DFT results

crystal; space group; system; theory; remark; result; observed
ordered As2S1.5Te1.5; C2/m; -; rVV10; -; volume 26 Å³ per atom; -
fresnoite (Ba2TiSi2O8); -; -; MACE-MPA-0 (machine-learned potential); -; volume 15 Å³ per atom; volume 14.57 Å³/atom (diffraction)
Al1 As2 In3 P2; Pmm2; -; DFT-PBEsol; without LO-TO splitting; highest zone-center phonon 379 cm⁻¹; -
Ge1 Mg2 N4 Si1; P2_1; ε_biax = +1% in the (010) plane, all other strains zero; DFT-PBEsol; doubtful; energy relative to the unstrained cell 2.736 meV/atom; -
ordered W0.75Mo0.25S2; Imm2; (010) plane strained biaxially by +1.5%; PET-OMAD-S+D3(BJ) (machine-learned potential); -; volume 17 Å³ per atom; -
Ga1 In1 O3; R-3; -2.4% strain along the [1-100] axis, no transverse cell relaxation; DFT-PBE; -; electron effective mass 0.19 electron masses; -
ordered AlAs0.75Sb0.25; Pmm2; -; PBEsol+D3; -; electron effective mass 0.21 electron masses; -
Au1 Ga1 Se2; P3m1; -; DFT-r2SCAN; -; "density of states within about 0.2 eV of the Fermi level 0.211 states/eV per atom; mean Fermi velocity 3.760 10⁵ m/s"; -
C3 Ge1 Si3 Sn1; C2; ε_biax = +4.5% in the (001) plane, all other strains zero; DFT-PBEsol; -; "mean distance to the nearest neighbour 2.038 Å; shortest distance from Sn to its first shell of neighbours 2.233 Å; longest distance from Sn to its first shell of neighbours 2.550 Å"; -
O7 Ta1 Y3; C222_1; under +2.25% shear between [010] and [001]; DFT-PBEsol; -; "mean distance to the nearest neighbour 2.087 Å; shortest distance from Y to its first shell of neighbours 2.194 Å; longest distance from Y to its first shell of neighbours 2.430 Å"; -
As2 Ga3 In2 P3; Cm; -; DFT-PBE; -; bulk modulus 62 GPa; -
TlI; Cmcm; -; r²SCAN+rVV10; -; calculated band gap 2.4 eV; band gap 2.8 eV